Computed values

1. rhombohedral AgO₂Sm (R3̄m): an optimally tuned hybrid (remark: 4f levels left out) calculated band gap 4.41 eV
2. orthorhombic AgSe₂Tm (P2₁2₁2₁): hybrid DFT (HSE06) (remark: 4f levels left out) calculated band gap 2.05 eV
3. Zn2MoO4(SeO3) (P21): hybrid DFT (HSE06) calculated band gap 5.38 eV
4. rhombohedral GaO₆Sc₃ (R3̄): hybrid DFT (HSE06) calculated band gap 6.26 eV
5. CaRh2O4 (Pnma), start: r²SCAN: GW (G0W0@r2SCAN) calculated band gap 2.24 eV
6. orthorhombic MoP₂ (Cmc2₁): r2SCAN+rVV10 calculated band gap 0.00 eV [measured: band gap = 0 eV (orthorhombic Cmc21, metallic, no gap)]
7. monoclinic S₄SiTl₄ (Cc): hybrid DFT (HSE06) calculated band gap 2.47 eV [measured: S4SiTl4 (phase not stated): band gap = 2.2 eV]
8. Ge5Te6 (P-3m1): hybrid DFT (HSE06) calculated band gap 0.00 eV
9. tetragonal Au₂BaO₄ (I4₁/a): hybrid DFT (HSE06) calculated band gap 3.17 eV
10. rhombohedral perovskite BaCeO₃: hybrid DFT (HSE06) calculated band gap 4.15 eV [measured: BaCeO3 (Pnma): optical gap = 3.1 eV (powder, onset of absorption edge, air-annealed, optical transmission)]
11. monoclinic Cu₃SSe₂TaTe (Cm): hybrid DFT (HSE06) calculated band gap 2.15 eV
12. monoclinic BiHg₂I₂ (P2₁/c): HSE06 with spin-orbit coupling calculated band gap 1.48 eV